Simulation summary

r2SCAN+SOC gives magnesium replacing scandium in discandium carbide (Sc2C) in P-3m1, trigonal (on 1 of 18 sublattice sites) a density of states within about 0.4 eV of the Fermi level of 0.670 states/eV per atom.

PBEsol+DMFT predicts that a neutral aluminum vacancy (15-fold site) in Fe5Al3B2 in P4/mbm, tetragonal (periodic cell with 40 atoms) has a largest lasting moment of a d shell in the paramagnet of 1.179 μB and a largest instantaneous moment of a d shell of 1.978 μB.

DFT-r2SCAN gives a neutral copper vacancy (next to 2 Cu and 10 Pd) in Pd7Cu3 in C2/m, monoclinic (periodic cell with 30 atoms) a density of states within about 0.4 eV of the Fermi level of 1.005 states/eV per atom.

DFT (LDA) predicts that a slab cut parallel to the (001) plane of Mn2Zn5 (thickness ≈ 10 Å, indexed as {11-23} in the underlying hexagonal cell, Ni substituted for the outermost Mn) has a work function of 3.71 eV.

vdW-DF2 predicts that V2OH2F2 in C2/c has a largest spin moment on one atom of 1.903 μB.

rev-vdW-DF2 predicts that the (010) surface plane of Ba2N2At in C2/c, monoclinic (8.8 Å thick film) has an electron affinity of 2.12 eV.

DFT-r2SCAN gives the (11-20) surface of W4Mo3 in R3m (11.1 Å film) a mean distance to the nearest neighbour of 2.672 Å, a distance between the film's outermost nuclei of 8.799 Å and a shortest distance between two atoms of 2.644 Å.

PBEsol+D3(BJ) gives the (100) surface plane of ordered In0.4Al0.6P in C2, monoclinic (4.4 Å thick film) a calculated band gap of 0.76 eV.

GW (G0W0@r2SCAN) gives Cd substituting for Sn in ilmenite-type ZnSnO3 in R-3 (12.5% Cd) a calculated widest gap near the Fermi level of 1.589 eV and a calculated gap between filled and empty levels of 1.356 eV. Experiment gives undoped ZnSnO3 (R-3) a band gap of 3.7 eV (powder, optical absorption).

DFT-r2SCAN gives the (100) surface of Co3Ni in Pmmn (4.0 Å film) (remark: doubtful: it includes the strain energy of another functional's geometry) a surface energy of 2.23 J/m².

PET-OMat-S (machine-learned potential) gives Ag2GeS2Se in Cmc21, orthorhombic a volume of 24.2 Å³ per atom.

r2SCAN+D3(BJ) gives the (010) surface plane of BeZnSe2 in Pmc21, orthorhombic (13.2 Å thick film) an ionization potential of 5.88 eV.